Simulation summary

At the GGA-PBEsol level, Cs2Ga2BrCl5 [P1] (+2% biaxial strain in the (001) plane) shows a mean atomic volume of 35.6 Å³/atom.

At the optB86b-vdW level, MnP-type ZrTe shows a mean atomic volume of 24.3 Å³/atom. Measurements on it find a volume of 24.20 Å³/atom (293 K, diffraction).

At the PET-OMat-S (machine-learned potential) level, SrSnS$_2$ [R$\bar{3}$m, no. 166] shows a mean atomic volume of 26.9 Å³/atom.

According to PET-OMAD-S (machine-learned potential), MoIrZn [P4mm, no. 99] has a mean atomic volume of 14.2 Å³/atom.

At the TM level, SnCdS$_2$ [P$\bar{3}$m1, no. 164] shows a mean atomic volume of 22.4 Å³/atom.

According to rVV10, Bi$_3$S$_3$O$_2$ [I4/mmm, no. 139] (uniaxial strain ∥ [100]: +1.5%) has a mean atomic volume of 21.7 Å³/atom. Experimentally, unstrained Bi3S3O2 (I4/mmm) has a volume of 20.31 Å³/atom (diffraction).

At the GGA-PBEsol level, ordered In$_{0.2}$Ga$_{0.8}$As [Imm2, no. 44] shows a mean atomic volume of 23.7 Å³/atom.

According to DFT-LDA, SbBN$_2$ [P$\bar{4}$m2, no. 115] (remark: doubtful: it relaxed to a cell whose proportions differ from the given one's by over 8%) has a mean atomic volume of 10.5 Å³/atom.

According to GGA-PBEsol, Cs2KLaCl6 [Fm-3m] has a mean atomic volume of 36.8 Å³/atom.

According to MACE-MPA-0 (machine-learned potential), Zr3NbSi4 [Pm] has a mean atomic volume of 17.0 Å³/atom.

At the r²SCAN level, CsBrF$_6$ [R$\bar{3}$m, no. 166] ((11$\bar{2}$0)-plane biaxial strain: +1.5%) shows a mean atomic volume of 19.2 Å³/atom. Measurements on unstrained CsBrF6 (R-3) find a volume of 17.48 Å³/atom (diffraction).

According to HSE, Ti$_3$MoSi$_2$ [Fmm2, no. 42] has a mean atomic volume of 14.9 Å³/atom.

At the HSE level, CaLa$_2$Zn [P4/mmm, no. 123] ((100)-plane biaxial strain: -1.6%) shows a mean atomic volume of 33.7 Å³/atom.

According to DFT-LDA, C2HgN2S2 [C2/m] (at 2 GPa) has a mean atomic volume of 16.2 Å³/atom. Experiment gives C2HgN2S2 (C2/m) at ambient pressure a volume of 20.12 Å³/atom (diffraction).

At the PET-OMat-S (machine-learned potential) level, Ga$_4$Al$_2$P$_3$As$_3$ [P$\bar{4}$m2, no. 115] (uniaxial strain ∥ [100]: +4.5%) shows a mean atomic volume of 22.7 Å³/atom.

According to GGA-PBEsol, NbTaCo [Imma] has a mean atomic volume of 15.3 Å³/atom.